{"compound": "Ni5Au3", "space_group": "I4/mmm", "system": "-3% biaxial strain in the (110) plane", "method": "PBE", "a [Å]": 5.493, "lattice constant c [Å]": 7.054, "mass per unit volume [g cm⁻³]": 13.83, "⟨dNN⟩ [Å]": 2.575, "shortest Ni–neighbor distance in the first coordination shell [Å]": 2.575, "maximum first-shell Ni–neighbour separation r_max [Å]": 2.747}
{"compound": "tetragonal TeMoO6", "space_group": "P4/mmm", "system": "P = 2.5 GPa", "method": "PET-MAD-S 1.6 (machine-learned potential)", "atomic volume [Å³/atom]": 13.4}
{"compound": "elpasolite Cs2LiYCl6", "space_group": "Fm-3m", "method": "r2SCAN", "remark": "without LO-TO splitting", "highest phonon wavenumber at q = 0 (without LO–TO splitting) [cm-1]": 283}
{"compound": "rhombohedral Ta6ZrC7", "space_group": "R-3m", "method": "PBEsol", "a [Å]": 3.160, "lattice constant c [Å]": 54.22, "mass per unit volume [g cm⁻³]": 13.40, "⟨dNN⟩ [Å]": 2.227, "shortest Ta–neighbor distance in the first coordination shell [Å]": 2.214, "maximum first-shell Ta–neighbour separation r_max [Å]": 2.229}
{"compound": "TiO2-II", "space_group": "Pbcn", "system": "+0.5% uniaxial strain along [001]", "method": "Buckingham (force field)", "strain energy Es [meV atom⁻¹]": 0.213, "uniaxial stress (+ tensile, − compressive) [GPa]": 1.369}
{"compound": "4H-carborundum", "system": "+2% biaxial strain parallel to (0001), zero out-of-plane strain", "method": "GW (G₀W₀@PBE)", "theoretical energy gap [eV]": 2.96, "expt.": "unstrained SiC (4H, P63mc): band gap 3.2 eV (scanning tunnelling spectroscopy)"}
{"compound": "tetragonal PtMo", "space_group": "P4/mmm", "method": "PBE", "remark": "without LO-TO splitting", "highest phonon wavenumber at q = 0 (without LO–TO splitting) [cm-1]": 185}
{"compound": "orthorhombic LaScO3", "space_group": "Pnma", "system": "+1% biaxial strain in the (001) plane", "method": "PBEsol", "hole effective mass mh* harmonically averaged over directions [mₑ]": 1.516, "strain energy Es [meV atom⁻¹]": 1.959, "average in-plane stress (σxx + σyy)/2 (tensile > 0) [GPa]": 2.559}
{"compound": "otavite (CdCO3)", "space_group": "R-3c", "method": "PBEsol", "atomic volume [Å³/atom]": 11.5, "expt.": "volume 11.39 Å³/atom (diffraction)"}
{"compound": "monoclinic Sn4Cu3Au4Pd", "space_group": "C2/m", "system": "-2.4% [001] uniaxial strain", "method": "r2SCAN", "atomic volume [Å³/atom]": 18.1}
{"compound": "Fe3Co2", "space_group": "I4/mmm", "system": "+1.5% biaxial strain in the (001) plane", "method": "PBE", "theoretical energy gap [eV]": 0.00}
{"compound": "C54 TiSi2", "space_group": "Fddd", "system": "+1% uniaxial strain along [001]", "method": "MS2", "DOS near EF (about ±0.2 eV) [states/eV per atom]": 0.361}
{"compound": "SiSSe", "space_group": "P3m1", "method": "optB88-vdW", "K0 [GPa]": 43}
{"compound": "monoclinic Al2PAs", "space_group": "Cm", "system": "P = 3 GPa", "method": "PBE0", "theoretical direct gap Eg,dir [eV]": 3.086}
{"compound": "orthorhombic TaCu3As2I2", "space_group": "Imm2", "method": "PET-OMat-S (machine-learned potential)", "highest Gamma-point phonon wavenumber of the calculated cell [cm-1]": 248.4, "total-energy difference E − E(ordered Cmm2) [meV atom⁻¹]": 191.0}
{"compound": "monoclinic Al2In3N4Sb", "space_group": "Cm", "method": "PET-OMAD-S (machine-learned potential)", "lowest zone-center optical phonon frequency (negative if imaginary) [cm-1]": 65.88}